Simulation summary

crystal, space group, system, method, average volume per atom [Å³/atom], observed
ScAl3N4, No. 6, -, PET-OMat-S (machine-learned potential), 11.6, -
CoPtNi, No. 156, -, MACE-MPA-0 (machine-learned potential), 13.0, -
Al3GaO6, R3, -1% biaxial strain in the (0001) plane, PBEsol, 8.7, -
FeSb2, Pnnm, -, LDA, 19.0, volume = 20.94 Å³/atom (diffraction)